With HSE06@PBE, we obtain for Cs2YAgF6 (cesium yttrium silver fluoride) [No. 225] (+4.5% (110) biaxial strain, out-of-plane dimension fixed) a calculated direct gap Eg,dir of 5.605 eV. With LDA (VWN), we obtain for ZnLa2TiO6 (zinc lanthanum titanium oxide) [No. 148] a calculated direct gap Eg,dir of 3.044 eV. In the lab, ZnLa2TiO6 (P21/c) shows a band gap of 3.9 eV (powder, diffuse reflectance).